Computed values

GFN1-xTB (tight binding) predicts that VW₃S₈ (Imm2) (under uniaxial strain of +1% in the [100] direction) has a density of electronic states g(E) within roughly 0.4 eV on either side of the Fermi level of 0.392 states/eV per atom, an E(ε) − E(0) of 0.944 meV atom⁻¹ and a stress along the uniaxial loading direction (positive for tension) of 1.616 GPa.
GGA-PBE predicts that InCu7O4 (R-3m) (at 2 GPa) has a V/N of 14.1 Å³/atom.
GGA-PBEsol gives Mg2SnSiN4 (I-4) (-1% biaxial strain in the (001) plane) an out-of-plane strain ε⊥ for the (001) orientation of 1.383 %.
GGA-PBEsol predicts that Ta (elemental tantalum) (Fm3̄m) has a theoretical density of 16.52 g/cc, an average nearest-neighbor distance of 2.952 Å, a unit cell dimension a of 4.174 Å and a minimum Ta–neighbor distance d_min of 2.952 Å. In the lab, Ta (cubic, Im-3m) shows a density of 16.6 g/cm³.
GGA-PBE gives HgZn2Sn3P6 (P-4m2) (+2% biaxial strain in the (110) plane) a V/N of 24.7 Å³/atom.
GGA-PBEsol gives Zn₂MgO₃ (Imm2) (under uniaxial strain of +2.4% in the [001] direction) (remark: doubtful) a stress along the uniaxial loading direction (positive for tension) of 1.447 GPa.
GGA-PBE gives Au2PbP2 (Cmcm) (+1.5% biaxial strain in the (010) plane) a d_max from P to its first coordination shell of 2.378 Å and an out-of-plane strain ε⊥ for the (010) orientation of -0.725 %.
GGA-PBEsol predicts that CuNi₄La (P6̄m2) (under uniaxial strain of +0.5% in the [0001] direction) has a mean ε_trans of -0.153 %.
r²SCAN gives LaLuY2O6 (Pm) a formation energy of -3.81 eV atom⁻¹.
r²SCAN gives TiSiC₂ (P3m1) (keeping the TaSiC₂ lattice) an average nearest-neighbor distance of 1.860 Å and an average first-shell bond length around the Ti site of 2.256 Å.
r²SCAN predicts that Ir₃La (R3̄m) (external pressure of 8 GPa) has a density of electronic states g(E) within roughly 0.4 eV on either side of the Fermi level of 0.812 states/eV per atom.
HSE03 predicts that NbRuBa₂O₆ (P4/mmm) (under uniaxial strain of +3% in the [110] direction) has a net magnetization of 0.11 μB per atom.
HSE06@PBE gives NaKSe (F4̄3m) (keeping the RbNaSe lattice) a calculated min. direct gap of 2.598 eV.
LDA gives SnSiO₄ (Cc) a conduction-band effective mass of 0.90 m_e.
GGA-PBEsol predicts that ZnHgSeTe (R3m) has a theoretical density of 6.904 g/cc, an average nearest-neighbor distance of 2.608 Å, a unit cell dimension a of 4.302 Å, a unit cell dimension c of 42.55 Å and an average distance from the Zn site to its 4 nearest neighbors of 2.606 Å.
SevenNet-l3i5+D3(BJ) (machine-learned potential) gives Sc₂La₂N₃F₃ (Pm) a lowest zone-center optical phonon frequency (negative if imaginary) of 56.71 cm-1.
HSEsol predicts that AlSc₅N₆ (R3) has a calculated min. direct gap of 2.946 eV.
CHGNet 0.3.0 (machine-learned potential) predicts that GaIn₃N₄ (P3m1) ((0001)-plane biaxial strain: -1%) has an E(ε) − E(0) of 1.637 meV atom⁻¹ and a mean biaxial stress (tension positive) of -1.707 GPa.
PET-MAD-S 1.6 (machine-learned potential) gives InLiRbCsCl₆ (F4̄3m) a lowest zone-center optical phonon frequency (negative if imaginary) of 28.86 cm-1.
PBE+D3(BJ) predicts that Se (elemental selenium) (P3₁21) has a unit cell dimension a of 4.060 Å, a unit cell dimension c of 5.135 Å, a theoretical density of 5.368 g/cc, an average nearest-neighbor distance of 2.445 Å and a minimum Se–neighbor distance d_min of 2.445 Å. Measurements on it find a = 4.366, c = 4.954 Å (diffraction) and a density of 4.8 g/cm³ (hexagonal, 300 K).
SCAN gives RuRhAl2 (Pm) a density of electronic states g(E) within roughly 0.4 eV on either side of the Fermi level of 0.312 states/eV per atom.
GGA-PBEsol gives CdMgS₂ (I4̄2d) a G_VRH of 17.65 GPa, an E_Hill of 48.18 GPa, a C11 of 71.88 GPa, a C12 of 52.88 GPa and a C13 of 53.35 GPa.
PET-OMat-S (machine-learned potential) predicts that In2GaAlSb4 (P3m1) has a G_VRH of 20.74 GPa, an E_Hill of 53.06 GPa, a C11 of 69.20 GPa, a C12 of 29.06 GPa, a C13 of 20.58 GPa and a C33 of 81.84 GPa.
GFN1-xTB (tight binding) gives GaInPAs (R3m) ((0001)-plane biaxial strain: +1%) a V/N of 24.7 Å³/atom.
PET-OMat-S (machine-learned potential) gives PdMn2 (P-3m1) (remark: not the ground state) a formation energy of 0.06 eV atom⁻¹.
EAM (force field) gives Fe9PtPdNi (Amm2) (-1.5% biaxial strain in the (100) plane) an E(ε) − E(0) of 1.200 meV atom⁻¹ and a mean biaxial stress (tension positive) of -1.206 GPa.
GGA-PBE gives HgMg₂O₃ (Immm) a theoretical density of 7.066 g/cc, an average nearest-neighbor distance of 2.125 Å, a unit cell dimension a of 3.170 Å, a lattice constant b of 4.513 Å, a unit cell dimension c of 9.763 Å and an average distance from the Hg site to its 6 nearest neighbors of 2.401 Å.
GGA-PBE predicts that Al (aluminium) has a density of electronic states g(E) within roughly 0.2 eV on either side of the Fermi level of 0.403 states/eV per atom, a G_VRH of 28.21 GPa, an E_Hill of 75.68 GPa, a Hill-averaged Poisson ratio of 0.342, a longitudinal sound speed in the polycrystalline material of 6.552 km s⁻¹ and a transverse elastic wave velocity in the polycrystal of 3.215 km s⁻¹. Experimentally, Al (Fm-3m) has a shear modulus of 26 GPa (bulk), a Young's modulus of 69 GPa (293 K), a Poisson's ratio of 0.33 (>99.5% pure), a longitudinal speed of sound of 6220 m/s, or 6.22 km/s and a transverse speed of sound of 3040 m/s (298 K, rolled).
GGA-PBEsol gives AlCu₂LaO₄ (C2/m) a V/N of 13.7 Å³/atom.
GGA-PBE gives Sr3SiSe (P3m1) a conduction-band effective mass of 0.20 m_e.
r²SCAN predicts that bixbyite Al2O3 (Ia-3) has a V/N of 8.8 Å³/atom. Experimentally, Al2O3 (R-3c) has a volume of 8.47 Å³/atom (300 K, diffraction).
HSE gives cotunnite (plumbous chloride) a calculated bandgap energy of 4.84 eV. When it is measured, the band gap is 4.86 eV (orthorhombic, 5 K, from n=1 and n=2 excitons, assumed hydrogenic, exciton series).